Calculated properties

[GGA-PBEsol] Ge2ZrSnO6 in R3m (remark: without LO-TO splitting): highest phonon wavenumber at q = 0 (without LO–TO splitting) = 774 cm^-1
[PET-MAD-S 1.6 (machine-learned potential)] Ti2TaCu3 in P3m1 (remark: without LO-TO splitting): highest phonon wavenumber at q = 0 (without LO–TO splitting) = 254 cm^-1
[LDA] CdCl2-type NiCl2 in No. 166, biaxial ε∥ = -2%, (0001) plane (remark: without LO-TO splitting): highest phonon wavenumber at q = 0 (without LO–TO splitting) = 283 cm^-1
[SevenNet-0 (machine-learned potential)] tungsten niobium chromium nitride WNb2CrN4 in No. 164 (remark: not the ground state; without LO-TO splitting): highest phonon wavenumber at q = 0 (without LO–TO splitting) = 444 cm^-1
[GGA-PBE] InAlPBi in No. 25 (remark: without LO-TO splitting): highest phonon wavenumber at q = 0 (without LO–TO splitting) = 334 cm^-1
[LDA] BAs in P63/mmc, -1.5% biaxial strain in the (0001) plane (remark: without LO-TO splitting): highest phonon wavenumber at q = 0 (without LO–TO splitting) = 898 cm^-1; vs measured: unstrained BAs (zinc blende, F-43m): highest zone-centre phonon = 698 cm⁻¹ (single crystal, 294 K, Raman spectroscopy)
[PET-MAD-S 1.6 (machine-learned potential)] tungsten oxide WO3 in No. 129 (remark: without LO-TO splitting): highest phonon wavenumber at q = 0 (without LO–TO splitting) = 1025 cm^-1
[GGA-PBEsol] NaMgBO3 in No. 15 (remark: without LO-TO splitting): highest phonon wavenumber at q = 0 (without LO–TO splitting) = 1247 cm^-1
[GGA-PBEsol] Zr2Ga intermetallic in No. 140, at the lattice parameters of Zr2Ni (remark: without LO-TO splitting): highest phonon wavenumber at q = 0 (without LO–TO splitting) = 290 cm^-1
[r²SCAN] rock-salt InSb in Fm-3m (remark: without LO-TO splitting): highest phonon wavenumber at q = 0 (without LO–TO splitting) = 101 cm^-1; vs measured: InSb (zincblende, F-43m): highest zone-centre phonon = 179.6 cm⁻¹ (300 K, polarized micro-Raman)
[Stillinger-Weber (force field)] tungsten telluride WTe2, isolated sheet, strained +3% along both in-plane axes (remark: without LO-TO splitting): highest phonon wavenumber at q = 0 (without LO–TO splitting) = 264 cm^-1
[GGA-PBEsol] chalcopyrite CuGaSe2, 6 GPa (remark: without LO-TO splitting): highest phonon wavenumber at q = 0 (without LO–TO splitting) = 279 cm^-1; vs measured: CuGaSe2 (chalcopyrite, I-42d) at ambient pressure: highest zone-centre phonon = 273 cm⁻¹ (single crystal, E mode, Raman)
[rVV10] WSTe in No. 156 (remark: without LO-TO splitting): highest phonon wavenumber at q = 0 (without LO–TO splitting) = 337 cm^-1
[GGA-PBEsol] beta-Mg2Si (remark: without LO-TO splitting): highest phonon wavenumber at q = 0 (without LO–TO splitting) = 281 cm^-1; vs measured: highest zone-centre phonon = 267 cm⁻¹ (at 300 K)
[rev-vdW-DF2] VS2 in P-3m1 (remark: without LO-TO splitting): highest phonon wavenumber at q = 0 (without LO–TO splitting) = 430 cm^-1; vs measured: highest zone-centre phonon = 390 cm⁻¹ (powder, 5 K, far-infrared absorption in a CsI pellet)
[GGA-PBE] TiMoCoPt intermetallic in No. 216 (remark: not the ground state; without LO-TO splitting): highest phonon wavenumber at q = 0 (without LO–TO splitting) = 227 cm^-1
[PET-MAD-S 1.6 (machine-learned potential)] Sc2InB2N5 in Immm (remark: without LO-TO splitting): highest phonon wavenumber at q = 0 (without LO–TO splitting) = 817 cm^-1
[GGA-PBEsol] Ga2AlNAs2 in No. 156 (remark: without LO-TO splitting): highest phonon wavenumber at q = 0 (without LO–TO splitting) = 549 cm^-1
[PBE+D3(BJ)] 2H-SnS2 in No. 164 (remark: without LO-TO splitting): highest phonon wavenumber at q = 0 (without LO–TO splitting) = 333 cm^-1; vs measured: highest zone-centre phonon = 339 cm⁻¹ (single crystal, room-temperature far-infrared reflectivity)
[GFN1-xTB (tight binding)] CuPt-type InGaP2, 0.5 GPa (remark: without LO-TO splitting): highest phonon wavenumber at q = 0 (without LO–TO splitting) = 347 cm^-1; vs measured: InGaP2 (alloy, F-43m) at ambient pressure: highest zone-centre phonon = 372 cm⁻¹ (infrared transmission)
[GGA-PBE] InGaAlP3 in Cm, -4.5% uniaxial strain along [010] (remark: without LO-TO splitting): highest phonon wavenumber at q = 0 (without LO–TO splitting) = 427 cm^-1
[r²SCAN] MnBi2Se4, sheet (remark: without LO-TO splitting): highest phonon wavenumber at q = 0 (without LO–TO splitting) = 192 cm^-1
[SevenNet-0 (machine-learned potential)] B2 CoAl (remark: without LO-TO splitting): highest phonon wavenumber at q = 0 (without LO–TO splitting) = 247 cm^-1
[GGA-PBEsol] YCd in Pm-3m (remark: without LO-TO splitting): highest phonon wavenumber at q = 0 (without LO–TO splitting) = 130 cm^-1